DFT results

Task: estimate the HSE06@PBE result for the (110) surface plane of CdMg2O4Zn in P4mm (8.9 Å film).
Answer: IP 6.10 eV

Q: What does PBEsol give for the (100) surface plane of O6SnSr2Ti in I4/m (5.7 Å film)?
A: The IP is 5.50 eV.

Q: What does LDA give for a sheet of α-germanium selenide in Pnma (2 layers)?
A: The IP is 4.96 eV.
Measurements on GeSe (orthorhombic (GeS-type, Pnma)) find an ionisation energy of 5.47 eV (photoemission).

Task: estimate the r2SCAN result for the (11-20) surface plane of As4Ga3In2P in R3m (6.1 Å film).
Answer: IP 5.28 eV

Q: What does HSEsol give for the (010) surface plane of AlAs5Ga3In in Imm2 (8.1 Å film)?
A: The IP is 5.40 eV.

Q: What does PBE give for the (110) surface plane of zinc blende cadmium selenide in F-43m (6.6 Å film)?
A: The IP is 5.66 eV.
As measured, CdSe (phase not stated) has an ionisation energy of 6.62 eV (single crystal, (110) face, 1x1 surface).

Task: estimate the PBEsol result for the (010) surface plane of As2GaIn2Sb in Imm2 (12.9 Å film).
Answer: IP 4.57 eV

Q: What does optB86b-vdW give for a (100) film of Al3AsP2 (about 8 Å thick ({110} on the underlying cubic axes))?
A: The IP is 5.78 eV.